DFT results

- Ba2ThIrO6 in Fm-3m: r2SCAN 5d-projected electron count per Ir site in the occupied bands 6.6, occupied Ir 5d band centre relative to EF -3.41 eV, 2p-projected electron count per O site in the occupied bands 4.9, occupied O 2p band centre relative to EF -3.78 eV
- RhPt7Cu4 in P-3m1: r2SCAN Rh 4d PDOS at EF (states/eV/Rh atom) 1.84, Pt 5d PDOS at EF (states/eV/Pt atom) 0.96, Cu 3d PDOS at EF (states/eV/Cu atom) 0.34
- ordered BaZn3Ga0.5Al0.5 in C2/m: r2SCAN volume 22.8 Å³/atom
- BaCeV2O8 in P-3m1: r2SCAN shifted to the HSE06 gap direct absorption onset at α = 1 μm⁻¹ 3.84 eV, calculated E_onset − Eg 0.16 eV, direct absorption onset at α = 10 μm⁻¹ 3.95 eV, α_direct at λ = 589 nm 0.00 per μm, ideal solar conversion efficiency of a 0.5 micron thick PV cell without phonon-assisted absorption 0.2 %
- HfTa4Nb2 in Ama2: r2SCAN DOS(EF) 0.64 per eV per atom
- Tl3VF6 in R-3m: HSE06 calculated energy gap 3.58 eV
- K4VCl6 in P4/mnc: r2SCAN+U+rVV10 ΔHf -2.06 eV atom⁻¹
- Y2CrZnAs2O2 in P-4m2: r2SCAN electric field gradient Vzz at Y 8.10 ×10²¹ V/m², EFG asymmetry (Y) 0.01, electric field gradient Vzz at Cr 1.37 ×10²¹ V/m², EFG asymmetry (Cr) 0.00, magnitude of the Cr quadrupole coupling constant 4.97 MHz, highest Cr NQR frequency 2.49 MHz
- Ni6In2C in Fm-3m: r2SCAN single-crystal elastic constant C11 230 GPa, single-crystal elastic constant C12 155 GPa, single-crystal elastic constant C44 65.2 GPa
- Ba5Ga2Al3Pb in P-6m2: r2SCAN ρλ figure of merit along the worst transport axis 78.6 ×10⁻¹⁶ Ω m²
- CsCm(SeO4)2 in P-3: r2SCAN average electron effective mass 0.68 m0
- CuCoAlO4 in P4122: r2SCAN+U electron effective mass in the ab plane 1.9 m0, electron effective mass along [001] 44 m0
- Ba2In2Sb2P in P-1: r2SCAN+rVV10 electric field gradient Vzz at P 8.59 ×10²¹ V/m², EFG asymmetry (P) 0.12
- NaAmNb4O12 in I4/mmm: HSE06 calculated energy gap 2.23 eV
- Hf3Au2Al in Fd-3m: r2SCAN mean Hf Bader volume 18.1 Å³, mean Au Bader volume 26.1 Å³, mean Al Bader volume 8.2 Å³
- YSn3 in Amm2: r2SCAN ΔHf -0.36 eV atom⁻¹; vs lab value: YSn3 (Pm-3m): formation enthalpy -209.2 kJ/mol (calorimetry)
- Sc5Pt4Sn in P4/mmm: r2SCAN reflectivity (450 nm) 36 %, reflectivity (550 nm) 47 %, reflectivity (633 nm) 59 %, reflectivity (650 nm) 60 %
- LiErW2O8 in P2/c: r2SCAN distance between the nearest tungsten and oxygen atoms 1.78 Å, distance between the nearest lithium and oxygen atoms 2.04 Å, distance between the nearest erbium and oxygen atoms 2.19 Å
- Na5AlO4 in Pmmn: HSE06 calculated energy gap 4.07 eV
- Ni5AuAl4 in P4/mmm: r2SCAN reflectivity (450 nm) 44 %, reflectivity (550 nm) 48 %, reflectivity (633 nm) 56 %, reflectivity (650 nm) 58 %
- Ba3In4Sn2 in C2/m: r2SCAN electric field gradient Vzz at Sn -11.5 ×10²¹ V/m², EFG asymmetry (Sn) 0.16
- Tl4CdU3O12 in Im-3m: r2SCAN average electron effective mass 6.00 m0
- FrNbS3 in Pnma: r2SCAN+rVV10 mean Fr Bader volume 40.7 Å³, mean Nb Bader volume 12.8 Å³, mean S Bader volume 32.0 Å³
- Hf3Ni4Bi4 in I-42m: r2SCAN distance between the nearest hafnium and nickel atoms 2.59 Å, distance between the nearest nickel and bismuth atoms 2.63 Å